Formula  Space group  Case  lab value  Theory  Volume [Å³ per atom]
Mg4IrCu  I422  at 5 GPa  -  r2SCAN+SOC  16.9
Nb3Rh  Pm-3n  -  volume 16.73 Å³/atom (diffraction)  vdW-DF3-opt1  16.8